First-principles data

[hybrid DFT (HSE06)] La2Si2O7 (C2/m) (remark: doubtful): hole eff. mass (directional harmonic avg.) = 2.172 m0
[DFT (r2SCAN)] monoclinic Ag3AuIn5Sn3 (Cm): average Ag-site bond length (8 nearest neighbors) = 2.877 Å
[SevenNet-l3i5 (machine-learned potential)] Zn7Cu (Fmmm), -4.5% biaxial strain in the (010) plane: volume per atom = 14.0 A^3/atom
[DFT (r2SCAN)] epsilon-nickel nitride, -0.5% [1-100] uniaxial strain: volume per atom = 9.6 A^3/atom
[DFT (PBEsol)] trigonal ordered Hf0.5Ti2.5C2 (P3m1), under 16 GPa: computed electronic band gap = 0.00 eV
[DFT (r2SCAN)] Ir2NiCuAl2 (P4mm), -1.2% uniaxial strain along [110]: volume per atom = 12.6 A^3/atom
[DFT (LDA)] trigonal tantalum dioxide (TaO2) (P-3m1): volume per atom = 12.1 A^3/atom; vs experimental value: TaO2 (I41/a): volume 11.31 Å³/atom (diffraction)
[DFT (PBEsol)] K2Sn4SeS7 (P1), +1% biaxial strain in the (010) plane: hole eff. mass (directional harmonic avg.) = 2.289 m0, strain-induced change in total energy = 0.537 meV per atom, mean in-plane stress (negative in compression) = 0.440 GPa
[BLYP+D3(BJ)] orthorhombic C6H2Br2N2O (P2_12_12_1), under 2 GPa: computed electronic band gap = 1.70 eV
[HSE06+D3] Y2H2FBr3 (P3m1), on the lattice of Sc2H2FBr3: computed lowest direct band-gap energy E_dir = 4.672 eV
[MACE-MPA-0 (machine-learned potential)] Zr2CrRh (Cmmm): heat of formation = -0.33 eV atom⁻¹
[DFT (PBEsol)] Hf3ZrO8 (I-42m), +2% biaxial strain in the (001) plane (remark: without LO-TO splitting): highest phonon wavenumber at q = 0 (without LO–TO splitting) = 666 cm-1
[mBEEF] monoclinic C6H2F4O2 (P2_1/c): computed electronic band gap = 3.46 eV
[DFT (LDA)] rhombohedral Bi3Se4 (R-3m), -2% [0001] uniaxial strain: electronic DOS in a window of about ±0.2 eV centered on the Fermi energy = 0.382 states/eV per atom
[PBEsol+D3] tetragonal ordered Mg0.5Hg0.5GeP2 (I-4), uniaxial strain ∥ [001]: +2.4%, transverse dimensions constant: electron band mass = 0.10 m0
[DFT (PBEsol)] PdInSn (R3m): electronic DOS in a window of about ±0.2 eV centered on the Fermi energy = 0.422 states/eV per atom, average v_F = 7.592 10⁵ m/s